First-principles data

We ran HSEsol on Ce4Mn4Si3Ge (space group I4mm) and found that its theoretical band gap is 0.0 eV.

We ran HSE06 on NaLiCdO₂ (space group P3m1, #156) and found that its theoretical band gap is 2.3 eV.

We ran PBEsol on Mn₅Mo (space group C2/m, #12) and found that its theoretical band gap is 0.0 eV.

We ran B1WC on ScInO3 (space group P63/mmc) and found that its theoretical band gap is 3.4 eV.

When molybdenum dinitride (space group P6₃/mmc, #194) (at 2.5 GPa) is calculated with LDA, the theoretical band gap is 1.1 eV.

When In₄AlGaP₂As₄ (space group Cm, #8) is calculated with r²SCAN, the theoretical band gap is 0.6 eV.

We ran HSE06 on rhombohedral boron nitride (+1.5% biaxial strain in the (0001) plane, other dimensions held) and found that its theoretical band gap is 5.3 eV. When unstrained BN (3-layer polytype, R3m) is measured, the optical gap is 5.95 eV (8 K, micro-photoluminescence).

When ordered Cd₀.₇₅Hg₀.₂₅S (space group P4̄3m, #215) is calculated with HSE03, the theoretical band gap is 1.5 eV.